DFT results

SevenNet-l3i5 (machine-learned potential) predicts that Y2PbC [P63/mmc, No. 194] has a C44 of 41.50 GPa, a Poisson's ratio ν_H in the Hill approximation of 0.273, a longitudinal wave velocity of the polycrystalline aggregate of 4.319 km s⁻¹, a polycrystalline transverse sound velocity of 2.413 km s⁻¹ and a Debye temperature derived from elastic moduli of 281.4 K. PET-OMat-S (machine-learned potential) predicts that Ni2AuAgPb4 [P2/m, No. 10] has a minimum optical phonon frequency ω_min at the Γ point (imaginary modes negative) of 38.92 cm⁻¹. HSE06 predicts that Sn2Mg3S4Se [R3m, No. 160] has a calculated smallest direct gap of 1.094 eV. SevenNet-l3i5 (machine-learned potential) predicts that Pb2V3O8 [C2/m, No. 12] has a G_VRH of 22.47 GPa, a Hill-averaged Young's modulus of 61.53 GPa, a Poisson's ratio ν_H in the Hill approximation of 0.369, a longitudinal wave velocity of the polycrystalline aggregate of 4.136 km s⁻¹, a polycrystalline transverse sound velocity of 1.886 km s⁻¹ and a Debye temperature derived from elastic moduli of 262.2 K. PBEsol+DMFT predicts that GdMnRuGa2 [I-4m2, No. 119] has a largest screened d-shell local moment in the paramagnetic phase of 3.151 Bohr magnetons and a largest unscreened (instantaneous) d-shell local moment of 3.406 Bohr magnetons. HISS predicts that TiMo2AlC2 [P63/mmc, No. 194] (remark: without LO-TO splitting) has an ω_max(Γ) of 783 cm⁻¹. When it is measured, the highest zone-centre phonon is 704.2 cm⁻¹ (powder, Raman). RPA@r2SCAN gives Sc2PdNi3Al2 [P3m1, No. 156] an E_f of -0.62 eV per atom. SOGGA gives CoGa3 [P42/mnm, No. 136] an electronic DOS in a window of about ±0.4 eV centered on the Fermi energy of 0.334 states/eV per atom. evGW0@r2SCAN predicts that In3Al2P3Sb2 [Imm2, No. 44] (ε_[100] = +0.5%, uniaxial) has a calculated band gap of 1.21 eV. MACE-MPA-0 (machine-learned potential) gives Zr7Cr6 [R-3m, No. 166] a minimum optical phonon frequency ω_min at the Γ point (imaginary modes negative) of 49.62 cm⁻¹. GFN1-xTB (tight binding) gives Al5PAs4 [Imm2, No. 44] a V/N of 21.6 Å³/atom. r2SCAN gives RuCo3Pt2Ni2 [P-4m2, No. 115] (external pressure of 4 GPa) a calculated band gap of 0.00 eV. LDA gives BaCr2O5 [Pmmn, No. 59] (+4.5% strain along [001], no Poisson relaxation) (remark: doubtful: the gap is so narrow that the bands may be crossed or inverted) a calculated smallest direct gap of 0.115 eV. PBEsol gives MnCo3Pd [Imm2, No. 44] (ε_biax = -3.6% in the (010) plane, all other strains zero) (remark: doubtful) an average nearest-neighbor distance ⟨d_NN⟩ of 2.331 Å, a shortest Mn–X distance (X in the first shell) of 2.307 Å and a longest center-to-vertex distance in the Mn coordination polyhedron of 2.503 Å. optB88-vdW gives CuGe4Se3Te2 [I4mm] (at 2 GPa) a V/N of 23.7 Å³/atom. MACE-MPA-0 (machine-learned potential) predicts that Hf3RhFe2Al3 [P-62m, No. 189] has a G_VRH of 54.15 GPa, a Hill-averaged Young's modulus of 142.6 GPa, a C11 of 197.8 GPa, a C12 of 86.37 GPa, a C13 of 114.5 GPa and a C33 of 146.6 GPa.